DFT results

| compound | symmetry | system | experimental value | functional | remark | result |
|---|---|---|---|---|---|---|
| CsSrCaO6Cl | R3, #146 | - | - | r2SCAN-L | doubtful: it includes the strain energy of another functional's geometry | ΔH_f -1.14 eV/atom |
| Sc2Ti2ReAl3 | I-4m2, #119 | - | - | PET-OMat-S (machine-learned potential) | - | lowest zone-center optical phonon frequency (negative if imaginary) 108.0 1/cm |
| C14H18Au2Cl4N2 | C2/m, #12 | +0.75% equibiaxial strain in (001) | unstrained C14H18Au2Cl4N2 (C2/m): volume 11.88 Å³/atom (298 K, diffraction) | rVV10 | - | volume per atom 11.2 Å³/atom |
| Ba2HgSbBi | Cmc21 | +1.5% biaxial strain in the (001) plane | - | SevenNet-l3i5 (machine-learned potential) | - | strain energy -2.622 meV atom⁻¹; mean in-plane normal stress in the tension-positive convention -0.202 GPa |
| Ba2AgSbO6 | I4/m | +2.4% uniaxial strain along [001], other dimensions held | - | HLE17 | - | direction-averaged hole mass m_h (harmonic mean) 3.409 m0 |
| YbPd2Pt | P4/mmm, #123 | (001) plane strained biaxially by +1.6%, remaining dimensions unchanged | - | r²SCAN | doubtful: the average over energy may be far from the value at the Fermi level itself, and can even change the other way | electronic density of states near the Fermi level (within about 0.2 eV) 4.711 states/eV per atom |
| Ga4N3P | Amm2, #38 | - | - | PBEsol | - | θ_D^el 525.3 K |
| W2RuCo2Si4 | P3m1, #156 | - | - | r²SCAN | - | VRH shear modulus G 93.97 GPa; modulus of elasticity (Hill average) 246.2 GPa; elastic stiffness coefficient c11 354.1 GPa; elastic stiffness coefficient c12 167.2 GPa; elastic stiffness coefficient c13 131.4 GPa |
| β-HgS | F-43m, #216 | under uniaxial strain of +2.4% in the [110] direction | unstrained HgS (F-43m): volume 25.05 Å³/atom (diffraction) | Stillinger-Weber (force field) | - | volume per atom 25.3 Å³/atom |
| CoPSe | P21/c, #14 | +1.2% equibiaxial strain in (100) | - | HSEsol | - | calculated band gap 0.79 eV |
| C3H10Cl2N2O4 | P-1 | - | volume 9.76 Å³/atom (100 K, diffraction) | rVV10 | - | volume per atom 9.6 Å³/atom |
| Cd2Zn2Hg2S3Se3 | P1, #1 | 75% unlike-species pairs, P1 ordering | - | MACE-MPA-0 (machine-learned potential) | - | volume per atom 26.1 Å³/atom |